Calculated properties

With PET-OMAD-S+D3(BJ) (machine-learned potential), we obtain for In4GaAlN6 [P3m1] a volume per atom of 13.7 Å^3/atom.
With GAM, we obtain for CdGeAsSb [No. 9] a volume per atom of 30.9 Å^3/atom.
With PET-OMat-S+D3(BJ) (machine-learned potential), we obtain for Hf<sub>3</sub>Zr<sub>2</sub>S<sub>6</sub>Se<sub>4</sub> [No. 156] (under an applied pressure of 1 GPa) a volume per atom of 22.2 Å^3/atom.
With LDA, we obtain for AgNiIn<sub>3</sub> [No. 156] a volume per atom of 18.7 Å^3/atom.
With optB86b-vdW, we obtain for YHf<sub>2</sub> [No. 166] a volume per atom of 24.5 Å^3/atom.
With PBEsol, we obtain for Ag<sub>4</sub>Cd [No. 71] a volume per atom of 17.2 Å^3/atom.
Calculations on In3NPAs [P3m1] (at 1 GPa) with PBEsol yield a volume per atom of 22.4 Å^3/atom.
Calculations on Pb<sub>5</sub>SnS<sub>4</sub>Se<sub>2</sub> [No. 164] with PBEsol yield a volume per atom of 26.2 Å^3/atom.
Calculations on chalcopyrite AgInSe<sub>2</sub> [No. 122] with SevenNet-0 (machine-learned potential) yield a volume per atom of 29.1 Å^3/atom. In experiments on AgInSe2 (I-42d), the volume is 27.00 Å³/atom (diffraction).
With r2SCAN+SOC, we obtain for SrCa<sub>4</sub>CdSe<sub>6</sub> [No. 12] (ε<sub>biax</sub> = -1.2% in the (010) plane) a volume per atom of 26.0 Å^3/atom.
Calculations on TaV<sub>5</sub>Sn<sub>6</sub> [No. 71] with PBEsol yield a volume per atom of 19.9 Å^3/atom.
Calculations on Sr2Si3Al5 [P-4m2] with PET-MAD-S 1.6 (machine-learned potential) yield a volume per atom of 20.9 Å^3/atom.
With SevenNet-0 (machine-learned potential), we obtain for LaScO<sub>3</sub> [No. 148] a volume per atom of 14.7 Å^3/atom. In experiments on LaScO3 (Pnma), the volume is 13.31 Å³/atom (diffraction).
With r2SCAN, we obtain for Mn<sub>2</sub>AlSi<sub>2</sub> [No. 164] (remark: not the ground state) a volume per atom of 13.8 Å^3/atom.
Calculations on LiScSTe [No. 156] with PET-MAD-S 1.6 (machine-learned potential) yield a volume per atom of 23.9 Å^3/atom.
Calculations on TaPd [P4/nmm] (+1.6% uniaxial strain along [100]) with BLYP yield a volume per atom of 17.5 Å^3/atom.
With SevenNet-0 (machine-learned potential), we obtain for SnBaF6 [R-3m] (uniaxial [11-20] strain of -2%) a volume per atom of 15.8 Å^3/atom.
Calculations on Ca<sub>2</sub>Pd<sub>4</sub>SiGeAs<sub>2</sub> [No. 38] with PET-MAD-S 1.6 (machine-learned potential) yield a volume per atom of 18.4 Å^3/atom.
With PBEsol, we obtain for MgGaAsO [No. 29] a volume per atom of 16.8 Å^3/atom.
With EAM (force field), we obtain for B11 TiCu (ε<sub>biax</sub> = +3% in the (110) plane) a volume per atom of 15.4 Å^3/atom. When unstrained TiCu (P4/nmm) is measured, the volume is 14.22 Å³/atom (diffraction).
Calculations on SeTe2 [P1] with r2SCAN+D3(BJ) yield a volume per atom of 31.8 Å^3/atom.
Calculations on ordered Sn<sub>0.25</sub>Si<sub>0.25</sub>Ge<sub>0.5</sub> [No. 25] (uniaxial strain ε = -2.4% along [100]) with HSE06 yield a volume per atom of 24.5 Å^3/atom.
With HSE06, we obtain for SrZnInCd2 [C2] a volume per atom of 25.7 Å^3/atom.
Calculations on Pt<sub>2</sub>CoNi [No. 12] with SevenNet-l3i5 (machine-learned potential) yield a volume per atom of 13.6 Å^3/atom.
Calculations on CdMg3ZnSTe4 [Cm] with HSE06 yield a volume per atom of 30.8 Å^3/atom.
With r2SCAN-L, we obtain for scheelite YNbO<sub>4</sub> (ε<sub>biax</sub> = +1.6% in the (001) plane) a volume per atom of 12.6 Å^3/atom. When unstrained YNbO4 (C2/c) is measured, the volume is 12.22 Å³/atom (diffraction).
With r2SCAN, we obtain for ZnSe [No. 136] a volume per atom of 23.9 Å^3/atom. In experiments on ZnSe (F-43m), the volume is 22.76 Å³/atom (diffraction).
With PET-MAD-S 1.6 (machine-learned potential), we obtain for NaCuSe [No. 63] (under an applied pressure of 2 GPa) a volume per atom of 20.3 Å^3/atom. Measurements on NaCuSe (P4/nmm) at ambient pressure find a volume of 19.11 Å³/atom (diffraction).
Calculations on In<sub>3</sub>Al<sub>2</sub>PSb<sub>4</sub> [No. 160] (ε<sub>biax</sub> = +1% in the (0001) plane) with GAM yield a volume per atom of 33.3 Å^3/atom.
Calculations on Ba2PdGa [R3m] with SevenNet-l3i5 (machine-learned potential) yield a volume per atom of 40.9 Å^3/atom.
With LDA, we obtain for Sc<sub>2</sub>VAlN [No. 123] a volume per atom of 14.6 Å^3/atom.
Calculations on IrGe<sub>2</sub> [No. 58] with HISS yield a volume per atom of 16.7 Å^3/atom.